{"compound": "In2GaAlS6", "space_group": "Cm", "method": "MACE-MPA-0+D3(BJ) (machine-learned potential)", "remark": "without LO-TO splitting", "highest zone-center phonon [cm⁻¹]": 374}
{"compound": "ordered GaSe₀.₅S₀.₅", "space_group": "P-6m2", "method": "PBE+D3(BJ)", "remark": "without LO-TO splitting", "highest zone-center phonon [cm⁻¹]": 340, "experiment": "GaSe0.5S0.5 (alloy, layered hexagonal, P63/mmc): highest zone-centre phonon 340 cm⁻¹ (Raman spectroscopy)"}
{"compound": "HfGeSi₂O₈", "space_group": "I-4m2", "method": "PBEsol", "remark": "without LO-TO splitting", "highest zone-center phonon [cm⁻¹]": 1067}
{"compound": "dhcp aluminium", "space_group": "P6₃/mmc", "system": "at 3 GPa", "method": "PBEsol", "remark": "without LO-TO splitting", "highest zone-center phonon [cm⁻¹]": 340}
{"compound": "rutile SnO2", "space_group": "P42/mnm", "system": "+1.6% uniaxial strain along [001]", "method": "optB88-vdW", "remark": "without LO-TO splitting", "highest zone-center phonon [cm⁻¹]": 697, "experiment": "unstrained SnO2 (rutile, P42/mnm): highest zone-centre phonon 782 cm⁻¹ (single crystal, B2g, Raman active)"}
{"compound": "cubic perovskite potassium tin triiodide", "space_group": "Pm-3m", "system": "at 4 GPa", "method": "PET-MAD-S 1.6 (machine-learned potential)", "remark": "without LO-TO splitting", "highest zone-center phonon [cm⁻¹]": 138}
{"compound": "gallium(III) antimonide", "space_group": "P4/mmm", "method": "PBE", "remark": "without LO-TO splitting", "highest zone-center phonon [cm⁻¹]": 92, "experiment": "GaSb (zinc blende, F-43m): highest zone-centre phonon 225.6 cm⁻¹ (Raman scattering)"}
{"compound": "intermetallic FeCoSn₂", "space_group": "P2₁", "method": "SevenNet-l3i5 (machine-learned potential)", "remark": "without LO-TO splitting", "highest zone-center phonon [cm⁻¹]": 227}